rhombohedral perovskite PrAlO3; PBEsol, at 300 K with vibrations, on the crystal relaxed again in that; volume 11 Å³/atom; vs experiment: volume 10.78 Å³/atom (diffraction)